Within PBEsol, NaScSeTe (space group R3m) (remark: without LO-TO splitting) is found to have a top zone-centre optical mode of 264 cm^-1.

Within HSE06, B1 calcia is found to have a cell volume per atom of 13.8 Å³ per atom. Experimentally, CaO (Fm-3m) has a volume of 13.92 Å³/atom (300 K, diffraction).

Within r2SCAN, InAl3P2SbAs (space group Amm2) (at 1.5 GPa) is found to have a calculated direct gap Eg,dir of 0.537 eV.

zirconium orthogermanate (ZrGeO4) (space group Cmmm) (pressure: 4 GPa) was studied in HSE06, where its calculated direct gap Eg,dir equals 3.204 eV.

Mg1 Pb1 S3 Sn1 (space group Imm2) was studied in PBEsol (remark: doubtful: the gap is so narrow that the bands may be inverted), where its me* equals 0.23 mₑ.

Within vdW-DF-C09, carbon (C) (space group R-3m) (under uniaxial strain of +3.6% in the [0001] direction) (remark: doubtful: the k-mesh, or the interpolation on it, may be too coarse; without LO-TO splitting) is found to have a top zone-centre optical mode of 1608 cm^-1. In experiments on unstrained C (diamond, Fd-3m), the highest zone-centre phonon is 1332 cm⁻¹ (single crystal, T2g, Raman).

Within HSE06, La2 Mg1 O6 Zr1 (space group R-3) (using the MgLa2TiO6 cell parameters) is found to have a calculated E_gap of 6.27 eV.

Within HSE12s, Cd1 Cu2 Se2 Sn1 Te2 (space group Fmm2) is found to have a cell volume per atom of 27.7 Å³ per atom.

Within SCAN+rVV10, cubic boron monoarsenide (space group F-43m) (under uniaxial strain of -1% in the [001] direction) is found to have an energy relative to the unstrained structure of 1.164 meV atom⁻¹ and an applied uniaxial stress (σ > 0 for tension) of -2.659 GPa.

Br2 Cl4 In1 Li1 Na2 (space group P1) (under uniaxial strain of -0.8% in the [100] direction) was studied in PBEsol, where its static dielectric constant ε0 equals 6.6.

La1 Nb2 Ru3 (space group P4/mmm) was studied in PBEsol, where its formation energy from the elements equals -0.20 eV per atom.

magnesium indium selenide (MgIn2Se4) (space group R-3m) was studied in r²SCAN+D3(BJ), where its lattice parameter a equals 4.065 angstrom, its c-axis lattice parameter equals 39.81 angstrom, its density equals 4.982 g/cc and its average distance from each atom to its closest neighbor equals 2.568 angstrom. As measured, it has a = 4.03, c = 39.7 Å.